orthorhombic copper indium ditelluride (Pmn2_1) by GGA-PBEsol → theoretical band gap Eg 0.00 eV [measured: CuInTe2 (chalcopyrite, I-42d): band gap 0.95 eV (298 K)]
CsRbAu6Se4 (Cm) by r²SCAN → E_form -0.38 eV atom⁻¹
Cs6TeSO8F2 (F-43m), +1.5% biaxial strain in the (111) plane by r²SCAN → E_strained − E_unstrained 1.116 meV/atom, avg. in-plane stress (+ = tension) 0.609 GPa
C10H10Br4N2Zn (P21/c) by HSE06+D3(BJ) (remark: doubtful) → harmonic average of the effective mass of holes over crystal directions 9.333 m₀
trigonal Zn2MgS3 (P-3m1) by r²SCAN → ρ 4.173 g/cc, avg. NN distance rNN 2.549 Å, a-axis lattice constant 3.613 Å, cell parameter along the c axis 17.69 Å, ⟨d⟩ from the S site to its 6 NNs 2.554 Å
monoclinic SO4 (C2/c) by HSE06+D3(BJ) → magnetic moment 0.40 μB per atom
monoclinic Hg2PdIn2Cl8 (C2/m) by rVV10 → V/N 26.8 Å3/atom
monoclinic Al7NiCu2Ru4 (C2/m) by GGA-PBEsol → lowest ω_opt(Γ) (< 0 if imaginary) 129.4 cm⁻¹
cubic CsPbCl3 (Pm-3m), +0.5% biaxial strain in the (001) plane by r²SCAN → ρ 4.039 g/cc, avg. NN distance rNN 3.074 Å, smallest first-neighbour distance of chlorine 2.829 Å, distance from Cl to its farthest first-shell neighbor 2.848 Å, relative change in the (001) interplanar spacing -0.143 % [measured: unstrained CsPbCl3 (cubic perovskite, Pm-3m): density 4.168 g/cm³ (323 K, X-ray density)]
orthorhombic CoFe (Pnma) by MACE-MPA-0 (machine-learned potential) → V/N 11.6 Å3/atom [measured: CoFe (Pm-3m): volume 11.66 Å³/atom (diffraction)]
La2Ru3CoAl4 (P-4m2) by r²SCAN → D(E) averaged from about 0.2 eV below to about 0.2 eV above EF 0.462 states/eV per atom, Hill-averaged shear modulus GH 29.47 GPa, Young's modulus E in the Hill approximation 80.75 GPa, C11 170.9 GPa, C12 101.0 GPa, C13 61.62 GPa
monoclinic GaScAg4B2S8 (C2) by r²SCAN → E_form -0.65 eV atom⁻¹
hexagonal Ru3V (P6_3/mmc) by DFT-LDA → D(E) averaged from about 0.2 eV below to about 0.2 eV above EF 1.362 states/eV per atom
TlTeS (P21/c) by r²SCAN → ρ 6.798 g/cc, avg. NN distance rNN 2.668 Å, a-axis lattice constant 7.259 Å, cell length b 5.846 Å, cell parameter along the c axis 8.385 Å, angle β between the conventional lattice vectors a and c 91.12 degrees
Ga4STe5 (C2/m) by r²SCAN → E_form -0.20 eV atom⁻¹
triclinic Ti3ZrB2 (P1), P1 site ordering, fraction of unlike pairs = 46% by PET-OMat-S (machine-learned potential) → Hill-averaged shear modulus GH 74.31 GPa, Young's modulus E in the Hill approximation 188.1 GPa, maximum zone-centre vibrational frequency of the computational cell 726.1 cm⁻¹, relative energy vs. Cm ordering -3.788 meV/atom, Poisson's ratio (Voigt–Reuss–Hill average) 0.266, polycrystalline longitudinal elastic wave velocity vl 6.798 km s⁻¹
cubic InCu4Ca (F-43m), external pressure of 4 GPa by r2SCAN+rVV10 → D(E) averaged from about 0.2 eV below to about 0.2 eV above EF 0.427 states/eV per atom
rhombohedral Al2In3N5 (R-3m) by PET-MAD-S 1.6 (machine-learned potential) → E_form -0.42 eV atom⁻¹
tetragonal Rh8V (I4/mmm) by PET-OMat-S (machine-learned potential) → V/N 13.9 Å3/atom
SrBi2O4 (C2/m), at 3 GPa by r2SCAN+D3(BJ) → average electron effective mass 0.44 m₀
Ti2RuRhCo2Al2 (P-4m2) by TM → theoretical band gap Eg 0.00 eV
Sn2Ge11Si (R3m) by r²SCAN → V/N 24.3 Å3/atom
hexagonal Ni6HfGe6 (P6/mmm) by PET-OMat-S (machine-learned potential) → bulk modulus 145 GPa
tetragonal ZrPb2O2Se2 (I4/mmm) by GGA-PBEsol → V/N 19.9 Å3/atom
rhombohedral W3Mo3Si2 (R32), (0001) plane strained biaxially by +2% by SevenNet-l3i5 (machine-learned potential) → V/N 15.5 Å3/atom
tetragonal Nb2TiSi2 (P4/mbm), (001) plane strained biaxially by -2.25% by GGA-PBEsol → D(E) averaged from about 0.2 eV below to about 0.2 eV above EF 0.279 states/eV per atom, E_strained − E_unstrained 19.39 meV/atom, avg. in-plane stress (+ = tension) -9.322 GPa
orthorhombic uranous-uranic oxide (Cmmm), (010) plane strained biaxially by +2.25% by PBEsol+SOC (remark: doubtful) → magnetic moment 0.10 μB per atom
monoclinic BiCuO2 (P2_1/m), (001) plane strained biaxially by -1.5% by GGA-PBEsol → E_strained − E_unstrained 2.295 meV/atom, avg. in-plane stress (+ = tension) -1.359 GPa
monoclinic KBrCl6 (C2/m), +1.5% [100]/[010] shear strain by r²SCAN → theoretical band gap Eg 2.31 eV
orthorhombic NiCrSi (Pnma), up-up-down-down spin configuration by r²SCAN (remark: doubtful) → energy relative to the ferromagnetically initialized state 57.66 meV per Cr atom
rhombohedral copper metastannate (R-3) by GGA-PBEsol → D(E) averaged from about 0.2 eV below to about 0.2 eV above EF 0.542 states/eV per atom, spin polarization around the Fermi energy -99.67 %, largest atomic spin magnetic moment 0.614 Bohr magnetons
antiperovskite InLa3O (Pm-3m) by BEEF-vdW → E_form -1.45 eV atom⁻¹